DFT results

| formula | symmetry | system | theory | remark | result | experiment |
|---|---|---|---|---|---|---|
| BeMg4SSe4 | No. 160 | - | GGA-PBEsol | - | electron band mass 0.20 m0 | - |
| Hf3Te5Se | No. 146 | at the lattice parameters of Ti3Te5Se | rVV10 | - | average nearest-neighbor distance 2.779 angstrom; average distance from the Hf site to its 6 nearest neighbors 2.838 angstrom | - |
| Mg7HgO8 | No. 47 | - | HSE | - | calculated E_gap 2.9 eV | - |
| K2SrSnS4 | No. 121 | -3% biaxial strain parallel to (001) | r²SCAN | - | elastic strain energy 8.634 meV/atom; half-trace of the in-plane stress tensor (compression negative) -1.826 GPa | - |
| V2IrC | R-3m | - | PET-OMat-S (machine-learned potential) | - | isotropic shear modulus μ (Hill approximation) 144.2 GPa; VRH Young's modulus 365.5 GPa; elastic stiffness constant C11 467.9 GPa; elastic stiffness constant C12 120.8 GPa; elastic stiffness constant C13 166.1 GPa; elastic stiffness constant C33 521.4 GPa | - |
| orthorhombic CsPbBr3 | Pnma | +1.6% uniaxial strain along [010], other dimensions held | r²SCAN | - | wavenumber of the lowest-lying optical phonon at the Brillouin zone centre (negative if imaginary) 18.59 cm^-1; mean electronic dielectric constant ε∞ 3.594; directionally averaged long-wavelength refractive index 1.896 | - |
| In2GaAl2N5 | No. 119 | - | HSE | - | calculated lowest direct bandgap 2.180 eV | - |
| Rb2MgSiS4 | No. 121 | - | GGA-PBEsol | - | K0 27 GPa | - |
| NaCaLuH6 | No. 174 | - | mBEEF | - | volume 11 A^3/atom | - |
| Nb2ZnC | P63/mmc | - | LDA | - | electronic DOS in a window of about ±0.2 eV centered on the Fermi energy 0.388 states/eV per atom | - |
| Nb2RuAg | No. 123 | - | r²SCAN | - | wavenumber of the lowest-lying optical phonon at the Brillouin zone centre (negative if imaginary) 116.2 cm^-1 | - |
| Cu2CdSiS2Te2 | Fmm2 | - | r²SCAN | doubtful | electron band mass 0.19 m0 | - |
| zinc-blende GaAs | F-43m | - | PBEsol on HSE06 bands + SOC | - | 300 K electron mobility averaged over x, y and z 9341 cm2/V·s; electron mobility along the stress direction at room temperature 9341 cm2/V·s; mean electron mobility transverse to the applied stress at room temperature 9341 cm2/V·s; μh (300 K, directional average) 417.1 cm2/V·s; hole mobility along the stress direction at room temperature 417.1 cm2/V·s; average μh normal to the stress axis at room temperature 417.1 cm2/V·s | electron mobility 8500 cm²/(V s) (cubic, 300 K), hole mobility 420 cm²/(V s) (ZnS type) |
| Hg2ZnCd3Se6 | No. 1 | - | Stillinger-Weber (force field) | - | aggregate shear-wave velocity VS 2.015 km s⁻¹; ΘD (elastic) 223.2 K | - |
| VMnAs | No. 129 | - | PBEsol+DMFT | - | largest long-lived d-shell local moment in the paramagnetic state 3.421 μ_B; instantaneous d-shell moment (maximum over sites) 3.596 μ_B | - |
| KNaAu2S2 | No. 38 | - | GGA-PBEsol | - | calculated lowest direct bandgap 1.940 eV | - |
| MgTi2Pt3 | No. 123 | - | r²SCAN+D3(BJ) | - | formation energy from the elements -1.0 eV/atom | - |
| TiMoReS6 | No. 8 | pressurized to 1.5 GPa | HISS | - | calculated E_gap 0.0 eV | - |
| CsLi2SeCl | No. 107 | - | LAK | - | formation energy from the elements -1.7 eV/atom | - |
| ZrHfRu2 | No. 225 | - | r²SCAN | - | resistivity ρ at 300 K 7 μΩ cm | - |
| Mg2Cd3ZnTe6 | No. 115 | - | r²SCAN | - | volume 34 A^3/atom | - |
| W2MoPd | P4/mmm | - | GGA-PBEsol | - | wavenumber of the lowest-lying optical phonon at the Brillouin zone centre (negative if imaginary) 117.8 cm^-1 | - |
| GeSi5 | No. 156 | -1.5% biaxial strain parallel to (0001) | r²SCAN | - | volume 20 A^3/atom | - |
| rock-salt ScS | Fm-3m | - | SOGGA | - | volume 17 A^3/atom | volume 17.23 Å³/atom (diffraction) |